At the PBEsol level, CdI2-type rhodium ditelluride ((0001) in-plane biaxial strain of +2.4%, no out-of-plane cell relaxation) shows an average DOS within approximately ±0.2 eV of the Fermi level of 0.565 states/eV per atom, an average Fermi velocity of 5.998 10⁵ m/s, a ΔE vs. the undeformed cell of 14.24 meV/atom and an average in-plane stress (tensile positive) of 3.688 GPa.
At the GFN1-xTB (tight binding) level, SiGe in P3m1 (ε_[0001] = +2%, uniaxial) (remark: without LO-TO splitting) shows a highest Γ-point phonon frequency of 429 1/cm. In the lab, Si0.5Ge0.5 (diamond-type random alloy, Fd-3m) shows a highest zone-centre phonon of 490 cm⁻¹ (film, 300 K, Raman scattering).
At the PBE level, HfCoGe2Si2 in R3m shows a ρ of 7.404 g/cm^3, an average distance from each atom to its closest neighbor of 2.407 Å, an a-axis length of 3.749 Å, a lattice constant c of 24.26 Å and a mean Hf-site bond distance (CN = 8) of 2.820 Å.
According to TPSS, Ta3SbO10 in Pm (remark: doubtful: it includes the strain energy of another functional's geometry) has an E_f of -2.44 eV/atom.
At the PBEsol level, NaScSe2O6 in Pnma (+6.75% shear strain between [010] and [100]) shows a calculated minimum direct energy gap of 3.732 eV. Experiment gives unstrained NaScSe2O6 (Pnma) an optical gap of 5.5 eV (298 K, UV-vis diffuse reflectance).
According to PBEsol, BaPbSn2O6 in Amm2 (biaxial ε_∥ = +0.5%, (001) plane) (remark: doubtful) has a directionally averaged hole effective mass (harmonic mean) of 1.406 m_0.
According to PBEsol, sulvanite-type copper tantalum telluride has a modulus of rigidity (Hill average) of 23.78 GPa, an E_Hill of 58.61 GPa, a C11 of 68.84 GPa, a C12 of 20.33 GPa and a C44 of 23.47 GPa.
At the PBEsol level, Sc2BiFeO6 in R3 shows an E_f of -2.40 eV/atom.
At the PBE level, La2Ni2In in P4/mbm shows an a-axis length of 7.671 Å, a lattice constant c of 3.882 Å, a ρ of 7.415 g/cm^3 and an average distance from each atom to its closest neighbor of 2.826 Å. In experiments on it, a = 7.645, c = 3.891 Å (tetragonal Mo2FeB2 type, single crystal, powder XRD).
At the PBE0 level, BaPbPI in Pmm2 shows a calculated minimum direct energy gap of 2.130 eV.
According to WC, a sheet of ZrTiSe3Te (remark: doubtful) has a workfunction of 5.11 eV.
According to PBE, cubic Laves phase NbCo2 has an average DOS within approximately ±0.2 eV of the Fermi level of 1.636 states/eV per atom, a maximum local spin moment of 0.027 Bohr magnetons and a spin polarization near the Fermi level of -3.93 %.
According to PBE+D3(BJ), VSeTe in P-3m1 (ordering with P-3m1 symmetry, 25% of pairs unlike) has an average DOS within approximately ±0.4 eV of the Fermi level of 0.532 states/eV per atom, a spin polarization near the Fermi level of -21.66 %, a maximum local spin moment of 0.869 Bohr magnetons and an energy measured from that of the P-6m2 ordering with an unlike-pair fraction of 30% of -19.74 meV/atom.
At the PET-MAD-S 1.6 (machine-learned potential) level, NbTi3Si4 in Pmmm shows a modulus of rigidity (Hill average) of 55.56 GPa, an E_Hill of 146.8 GPa, a ν_H of 0.321, a polycrystalline longitudinal sound velocity of 6.565 km/s, a transverse acoustic velocity v_T in polycrystalline form of 3.373 km/s and a Θ_D (elastic) of 457.8 K.
According to PBE, Hf2Si2SeS in P4mm (ε_[001] = +1.5%, uniaxial) has an a-axis length of 3.546 Å, a lattice constant c of 8.480 Å, a ρ of 8.163 g/cm^3, an average distance from each atom to its closest neighbor of 2.639 Å, a shortest Se–neighbor distance in the first coordination shell of 2.740 Å and a maximum distance from Se to its first-shell neighbors of 2.740 Å.
At the PET-OMat-S+D3(BJ) (machine-learned potential) level, wurtzite zinc sulfide (ε_[0001] = +2.25%, uniaxial) shows a V/N of 19.7 A^3/atom. Experimentally, unstrained ZnS (P63mc) has a volume of 19.81 Å³/atom (diffraction).